First-principles data

Crystal & Space group & observed & Method & Average volume per atom [Å³/atom] \\
\hline
Zn2Ag3KCl8 & P-43m & - & r2SCAN & 24 \\
TlFeCO6Se & R-3 & - & r2SCAN+U+rVV10 & 14 \\
W5Mo7 & P2/m & - & r2SCAN & 16 \\
Zr3Te2 & I4/mmm & - & LDA & 24 \\
CuLi2SiS4 & Pmn21 & - & r2SCAN & 19 \\
OsIrAl3 & Cmcm & - & revTPSS & 14 \\
ThRu4Si6 & I-42m & - & r2SCAN+rVV10 & 16 \\
Ba16Hf15TeO48 & R3m & - & r2SCAN & 15 \\
Er8Os5Cu3 & Pm-3m & - & r2SCAN & 19 \\
Mg3Sc9B12F2 & P31m & - & r2SCAN & 13 \\
Ta2Te3 & P63/mmc & Ta2Te3 (C2/m): volume = 25.83 Å³/atom (diffraction) & r2SCAN+rVV10 & 25 \\
Ca9ReO9 & P4/nmm & - & r2SCAN & 14 \\
YLaO2 & R-3m & - & PBEsol & 19 \\
TiO2 & P-31m & TiO2 (P42/mnm): volume = 10.39 Å³/atom (diffraction) & r2SCAN & 10 \\
Ru4HgPb3O14 & R-3m & - & PBEsol & 12 \\
VO2F·H2O & Pc & - & r2SCAN+rVV10 & 9 \\